Calculated properties

r2SCAN run on TmSeO3Cl [No. 62] finished: cell volume per atom = 17.9 Å³/atom
r2SCAN run on SnCu6O8 [No. 225] finished: cell volume per atom = 12.7 Å³/atom
r2SCAN+rVV10 run on Sr2P2Se6 [P21/c] finished: cell volume per atom = 26.7 Å³/atom [experiment: volume = 26.68 Å³/atom (diffraction)]
r2SCAN run on La2GeS5 [No. 14] finished: cell volume per atom = 24.0 Å³/atom [experiment: volume = 23.47 Å³/atom (diffraction)]
r2SCAN run on GaO [Immm] finished: cell volume per atom = 13.4 Å³/atom
r2SCAN run on SrHfB2O6 [No. 148] finished: cell volume per atom = 12.1 Å³/atom
r2SCAN run on LiInP2O7 [P21] finished: cell volume per atom = 12.6 Å³/atom
r2SCAN+rVV10 run on In2TeS2 [I41md] finished: cell volume per atom = 31.0 Å³/atom
r2SCAN run on AuAgP3 [No. 12] finished: cell volume per atom = 19.5 Å³/atom
r2SCAN run on calcium metavanadate [No. 12] finished: cell volume per atom = 14.2 Å³/atom
r2SCAN+U run on Ba2ScWO6 [R-3m] finished: cell volume per atom = 13.8 Å³/atom
r2SCAN run on Sr3Te4O11 [No. 2] finished: cell volume per atom = 16.8 Å³/atom [experiment: Sr3Te4O11 (P1): volume = 16.54 Å³/atom (diffraction)]
r2SCAN run on AgEuSeF [No. 129] finished: cell volume per atom = 19.7 Å³/atom [experiment: volume = 19.89 Å³/atom (293 K, diffraction)]
r2SCAN+U run on Ti2MnO5 [No. 63] finished: cell volume per atom = 11.8 Å³/atom
r2SCAN+U run on MnScO3 [P21/c] finished: cell volume per atom = 10.5 Å³/atom
r2SCAN run on Ag2B2SeS3 [No. 5] finished: cell volume per atom = 16.8 Å³/atom
r2SCAN+U run on Sc3MoO7 [C2221] finished: cell volume per atom = 11.4 Å³/atom
r2SCAN run on Mg3HgS4 [P-43m] finished: cell volume per atom = 23.4 Å³/atom
r2SCAN run on FrCaBO3 [P213] finished: cell volume per atom = 18.5 Å³/atom
r2SCAN run on RbSbO2 [No. 15] finished: cell volume per atom = 21.1 Å³/atom
r2SCAN run on UNCl [P4/nmm] finished: cell volume per atom = 18.1 Å³/atom [experiment: volume = 17.97 Å³/atom (diffraction)]
r2SCAN run on Ta2Mg3O8 [No. 15] finished: cell volume per atom = 12.3 Å³/atom
r2SCAN run on NaAsS2 [No. 14] finished: cell volume per atom = 23.6 Å³/atom [experiment: volume = 23.00 Å³/atom (diffraction)]
r2SCAN+rVV10 run on AgBSe2 [P-1] finished: cell volume per atom = 24.1 Å³/atom